First-principles data

With r2SCAN, we obtain for Co13 Ni16 (space group No. 217) a density of 9.04 g/cm³, an energy above competing phases of 83 meV/atom, a cohesive energy of 4.63 eV/atom and a states at Fermi level of 0.83 per eV per atom.

With G0W0 with spin-orbit coupling, we obtain for BaAs2P (space group C2/m) a calculated band gap of 1.14 eV.

With vdW-DF-cx, we obtain for Ta2Te3 (space group C2/m) a net magnetic moment of 0.00 μB per atom.

Calculations on the (001) facet of orthorhombic LiCuVO₄ with r2SCAN (remark: may be polar) yield a surface energy of 1.08 J/m².

Calculations on the (001) facet of Hf3 O8 Sn1 (space group No. 3) (against: SiC) with HSE06, as a correction to r²SCAN yield an ionisation energy by HSE06 of 8.34 eV and an electron affinity by HSE06 of 2.82 eV.

With r2SCAN, we obtain for hexagonal Nb₅Si₃ a volume of 16.2 Å³ per atom. When Nb5Si3 (I4/mcm) is measured, the volume is 16.03 Å³/atom (diffraction).

Calculations on a neutral vacant Cr site in inverse trirutile Cr₂TeO₆ with r²SCAN+U yield a change of the net moment by a vacancy of 0.00 μB.

With r2SCAN, we obtain for the (110) facet of Li4 O5 Ta1 (space group No. 87) a surface energy of 0.45 J/m².

Calculations on Bi1 H1 Ti1 (space group No. 129) with r²SCAN+D4 (remark: the magnetic order is undecided) yield a net magnetic moment of 0.04 μB per atom.

With r2SCAN, we obtain for O8 Rb1 Sc1 W2 (space group No. 164) a density of 4.67 g/cm³, an energy above competing phases of 9 meV/atom and a cohesive energy of 6.29 eV/atom.

With r²SCAN+rVV10, we obtain for In17 Se27 Zr1 (space group No. 1) a density of 5.93 g/cm³, an energy above competing phases of 21 meV/atom, a cohesive energy of 3.47 eV/atom and a states at Fermi level of 0.12 per eV per atom.

With HSE06+MBD-FI (on r²SCAN+rVV10's structures), we obtain for Bi3 Sb1 Te6 (space group No. 11) (scheme: MBD-FI, parts: layers) an exfoliation energy in HSE06+MBD-FI of 34.8 meV/Å².

With r2SCAN, we obtain for Pt4BeZn3 (space group P4/mmm) a volume of 13.4 Å³ per atom.

With r2SCAN, we obtain for Ge4 Y5 (space group No. 64) a shear modulus of 30 GPa and a Young's modulus of 80 GPa.

With r2SCAN, we obtain for the (001) facet of La3 Ru1 (space group No. 62) a work function of 2.98 eV.

Calculations on Mo1 S5 Se1 Ta2 (space group No. 8) with r²SCAN+rVV10 yield a largest atomic moment of 0.37 μB, a magnetisation of 0.00 T, a size of the spin polarisation at Fermi level of 0.00 % and a lead of parallel spins over the best other order of -7 meV per magnetic atom.